Simulation summary

| Formula | Symmetry | System | Theory | Remark | Mean atomic volume [Å³ per atom] | experimental value |
|---|---|---|---|---|---|---|
| Sc₄RuCo | P4/mmm, no. 123 | +1.5% biaxial strain in the (001) plane | DFT (PBEsol) | - | 19.0 | - |
| LuFeSi | P4/nmm, no. 129 | - | DFT (r2SCAN) | - | 16.5 | - |
| MnP-type MoAs | Pnma | +0.75% uniaxial strain along [010] | hybrid DFT (HSE06) | - | 15.9 | - |
| Ho₂CN₂O₂ | P-3m1, no. 164 | - | DFT (r2SCAN) | - | 13.8 | - |
| strontium peroxide (SrO₂) | Pnma, no. 62 | at 10 GPa | DFT (r2SCAN) | - | 12.8 | SrO2 (I4/mmm) at ambient pressure: volume = 13.76 Å³/atom (diffraction) |
| NaNi₂In₂ | C2/m, no. 12 | - | DFT (r2SCAN) | - | 19.8 | - |
| Cs2MgZnAg2S4 | C222 | - | DFT-LDA | - | 24.4 | - |
| GeCl₂Br₂ | C2/c, no. 15 | at 6 GPa | HSE06+D3 | - | 24.1 | - |
| CsTlHg2Sb2 | P-3m1 | - | DFT (r2SCAN) | - | 36.4 | - |
| Zr₂BAs | Cmcm, no. 63 | - | PET-OMAD-S (machine-learned potential) | - | 16.2 | - |
| cadmium metaborate (CdB₂O₄) | I4/m, no. 87 | -1.2% uniaxial strain along [001] | hybrid DFT (HSE06) | - | 10.5 | - |
| CoAu₃ | I4/mmm, no. 139 | - | EAM (force field) | not the ground state | 15.5 | - |
| AuNi2InSb | P3m1 | - | hybrid DFT (HSE06) | - | 16.9 | - |
| Ca₆SO₂Cl₆ | P-31m, no. 162 | - | SevenNet-l3i5+D3(BJ) (machine-learned potential) | - | 22.3 | - |
| Cs3ClBr2 | P-3m1 | - | r²SCAN-L | - | 45.7 | - |
| Ca₃In₂O₆ | I4/mmm, no. 139 | - | r²SCAN+D4 | - | 14.4 | - |